Calculated properties

compound; space group; case; method; remark; result; lab value
zinc-blende Si0.5Ge0.5; -; neutral germanium vacancy defect, 54-atom host supercell, Ge-rich regime; revPBE; doubtful: it includes the strain energy of another functional's geometry; formation enthalpy 2.74 eV; -
Al5PAs3Sb; R3m; (11-20) surface, 8.1 Å film; DFT (PBEsol); -; E_vac − E_VBM 5.20 eV; -
trigonal HfSSe; #156; -; DFT (PBE); doubtful: it includes the strain energy of another functional's geometry; ΔEf -1.46 eV/atom; -
tetragonal ordered AlP0.4As0.6; #119; -; HSE06 hybrid DFT; -; calculated band gap 2.10 eV; -
NiCu2Al; F-43m; (110) surface, 6.0 Å film; DFT (PBE); -; calculated band gap 0.00 eV; -
tetragonal EuLuV2Se8; #119; -; DFT (PBEsol); -; ΔEf -0.88 eV/atom; -
rutile germania; #136; -; AM05; -; calculated band gap 1.41 eV; band gap 4.68 eV (rutile, 10 K, optical absorption)
tetragonal ordered Al0.5In0.5P; #115; -; DFT (PBE); -; bulk modulus B0 72 GPa; -
trigonal ordered In0.25Ga0.75Se0.75S0.25; #156; lead incorporated on the indium sublattice, 1 out of 4; HSE06 hybrid DFT; doubtful; "total magnetization of the cell 0.500 μB; largest atomic spin magnetic moment 0.103 μB"; -
rhombohedral Mg4Zn3O7; #160; -; SevenNet-0 (machine-learned potential); -; "elastic stiffness c44 58.33 GPa; polycrystalline Poisson's ratio ν (Hill average) 0.302"; -
HfZrSe2Te2; P2/m; sheet, 2 layers; r2SCAN meta-GGA; -; near-Fermi-level density of states (DOS, window half-width ≈ 0.2 eV) 0.091 states/eV per atom; -
InN (indium nitride); -; -; r2SCAN meta-GGA; -; calculated gap between the highest occupied and lowest unoccupied levels 0.075 eV; -
monoclinic B3N2P; #8; (010) surface, film thickness 6.7 Å; DFT (PBE); -; EA 5.56 eV; -
monoclinic Hg3Sb2S2Cl8; #12; -; r2SCAN+D3(BJ); -; "density 4.967 g/cm³; avg. NN distance rNN 2.505 Å; a-axis length 12.97 Å; unit cell dimension b 7.432 Å; c 9.134 Å; conventional-cell β 115.1 deg"; -
rhombohedral ScInO3; #161; -; LAK; -; conduction-band effective mass 0.40 m_e; -
BaSi (barium monosilicide); -; (100)-cut slab, t ≈ 8 Å, outermost Ba atoms replaced with Y; DFT (PBE); -; E_vac − EF 3.81 eV; -